We ran LDA on FeCoB2 (Pmn21, No. 31) and found that its net spin moment is 0.2 μ_B/atom.

We ran LDA+U on BaSrZr2O6 (P4/mmm, No. 123) (remark: doubtful) and found that its harmonic mean of the directional hole effective masses is 1.211 mₑ.

We ran GGA-PBEsol on β′-NbRu and found that its average volume per atom is 15 Å³/atom. In experiments on NbRu (P4/mmm), the volume is 15.21 Å³/atom (diffraction).

When ZrSn3C4 (P-43m, No. 215) (+1.5% uniaxial deformation along [001]) is calculated with r²SCAN, the E_strained − E_unstrained is 1.432 meV/atom and the tension-positive uniaxial stress is 1.913 GPa.